{"formula": "wurtzite BP", "sg": "P6_3mc", "xc": "r2SCAN meta-GGA", "volume [Å³ per atom]": 11.7, "experimental value": "BP (F-43m): volume = 11.68 Å³/atom (diffraction)"}
{"formula": "ordered Hf0.25Zr1.75O3S", "sg": "P2_1", "xc": "HSE06 hybrid DFT", "calculated band gap [eV]": 2.05}
{"formula": "zirconium aluminum boride Zr3AlB5", "sg": "R32", "xc": "r2SCAN meta-GGA", "net magnetic moment [μB per atom]": 0.00}
{"formula": "Ba5Zr2Ti2WN10", "sg": "P4", "case": "wavelength: 1550, thickness: 10", "xc": "r2SCAN+rVV10, for the best-conducting or the mean polarisation", "remark": "above a zero of ε1 at 0.99 eV that is too damped to count", "energy of the lowest plasmon for the best-conducting or the mean polarisation [eV]": 12.02}
{"formula": "sodium molybdenum oxide NaMoO3", "sg": "P-1", "xc": "r2SCAN meta-GGA", "density [g/cm³]": 4.40, "energy above competing phases [meV/atom]": 104, "cohesive energy [eV/atom]": 5.13}
{"formula": "HgCdTe2", "sg": "F-43m", "xc": "r2SCAN+rVV10", "shear modulus [GPa]": 13, "Young's modulus [GPa]": 36}
{"formula": "BaCo2Sb2O8", "sg": "R-3", "xc": "r2SCAN+U", "bulk modulus [GPa]": 52}
{"formula": "magnesium vanadium oxide Mg4VO5", "sg": "I4/mmm", "case": "temperature: 300", "xc": "Boltzmann equation in PET-OMat, on a structure that the potential relaxed and DFT didn't", "share of the lattice thermal conductivity that is tunnelling between modes at 300 K by the Boltzmann equation in a learned potential [%]": 2.79, "share of the heat-carrying phonons' scattering that is by four-phonon collisions at 300 K by the Boltzmann equation in a learned potential [%]": 10.4, "free path beyond which half of the heat is carried at 300 K by the Boltzmann equation in a learned potential [nm]": 28.3, "lattice thermal conductivity along a at 300 K by the Boltzmann equation in a learned potential [W/(m K)]": 24.41, "lattice thermal conductivity along b at 300 K by the Boltzmann equation in a learned potential [W/(m K)]": 24.41, "lattice thermal conductivity along c at 300 K by the Boltzmann equation in a learned potential [W/(m K)]": 16.63}
{"formula": "Ni-In-Ga compound Ni9In7Ga2", "sg": "P6/mmm", "xc": "r2SCAN meta-GGA", "resistivity at 300 K [μΩ cm]": 8.0}
{"formula": "potassium gallium oxide KGaO2", "sg": "Pbca", "xc": "r2SCAN meta-GGA", "net magnetic moment [μB per atom]": 0.00}
{"formula": "Sc4O3N", "sg": "R-3m", "xc": "r2SCAN meta-GGA", "volume [Å³ per atom]": 11.1}
{"formula": "molybdenum oxide Mo2O", "sg": "I4_1/amd", "case": "(1 0 3) surface plane", "xc": "r2SCAN meta-GGA", "surface energy [J/m²]": 1.08}
{"formula": "Mn3Sb", "sg": "I4/mmm", "xc": "r2SCAN meta-GGA", "shear modulus [GPa]": 53, "Young's modulus [GPa]": 130}
{"formula": "GeB4O8", "sg": "C2", "xc": "DD-r2SCANH with spin-orbit coupling", "excess of the least direct gap over the band gap by DD-r2SCANH [eV]": 0.00}
{"formula": "Zr3NbN2", "sg": "Amm2", "xc": "DFT (PBEsol)", "density [g/cm³]": 7.25, "energy above competing phases [meV/atom]": 67, "states at Fermi level [per eV per atom]": 0.40}
{"formula": "Ti-Mo-Cu compound Ti2MoCu", "sg": "P4/mmm", "case": "spin-orbit: if heavy", "xc": "r2SCAN with the coupling to phonons", "Sommerfeld coefficient γ in r2SCAN, with any correction for spin-orbit coupling [mJ/(mol K²)]": 14.23}